optB88-vdW run on InGa3As2Sb2 (C2), neutral In-on-As antisite, 32-atom cell, from the pure elements (remark: doubtful: it includes the strain energy of another functional's geometry) finished: defect formation enthalpy ΔH_f = 1.78 eV
PBEsol run on Sc2PtPdGa4, (010)-oriented film, ~8 Å thick, indexed on the ordered crystal's axes, outermost Ga replaced by In finished: work function Φ = 4.35 eV
r2SCAN run on Sr2Ag6Sn, (10-10)-oriented film, ~10 Å thick, indexed on the ordered crystal's axes, outermost Ag replaced by Cu finished: work function Φ = 2.84 eV
r2SCAN run on MnAl3, (100)-oriented film, roughly 9 angstroms thick finished: magnetic moment per atom = 0.56 μB/atom
PBEsol run on RuCo2Ni2Al5 (P4mm), (110) surface, 6.2 Å film finished: surface energy per unit area = 2.12 J m⁻²
PET-OMat-S (machine-learned potential) run on Mn2FeGe (#216) finished: arithmetic mean of the Voigt and Reuss shear moduli = 104.8 GPa, E_VRH = 270.1 GPa, elastic modulus C11 = 307.8 GPa, elastic modulus C12 = 165.5 GPa, elastic modulus C44 = 135.8 GPa, VRH Poisson's ratio = 0.289
r2SCAN run on BaSr2Pd (Cmcm) finished: ΔH_f = -0.34 eV/atom
WC run on VAgAl2 (#123) (remark: doubtful: it includes the strain energy of another functional's geometry) finished: ΔH_f = -0.16 eV/atom
r2SCAN run on chalcopyrite MgSiP2 (#122) finished: lattice constant a = 5.722 Å, unit-cell parameter c = 10.19 Å; vs measured: a = 5.72, c = 10.11 Å
PET-OMat-S (machine-learned potential) run on ordered In3Te1.5Se0.5S2 (#1) finished: polycrystalline transverse sound velocity = 1.798 km s⁻¹, Debye temperature from elastic wave velocities = 199.1 K
r2SCAN+D3(BJ)-ATM run on Rh2AgSn2 (P4/mbm) finished: volume per atom = 17.5 A^3/atom
DD-r2SCANH run on ordered Sc0.375In0.25Al0.375N (#156), neutral N vacancy (VN) (next to 3 Al and 1 In), 48-site supercell finished: computed energy separation between the highest filled and lowest empty states = 0.000 eV, net spin magnetisation per cell = 1 Bohr magnetons, largest atomic spin magnetic moment = 0.058 Bohr magnetons
PBEsol+DMFT run on Fe2Pt4Ni3 (C2/m) finished: maximum long-time d-shell magnetic moment in the paramagnetic phase = 2.744 Bohr magnetons, instantaneous d-shell moment (maximum over sites) = 2.925 Bohr magnetons
PBEsol run on CdSiSb2 (I-42d), (110) surface, 4.5 Å film finished: valence band maximum below the vacuum level = 5.02 eV
PBEsol run on CaTiF6(010) surface (#12), 11.6 Å thick layer finished: surface energy per unit area = 0.49 J m⁻²
PBEsol run on ScAu, (110)-oriented film, ~14 Å thick, outermost Sc replaced by Li finished: work function Φ = 3.66 eV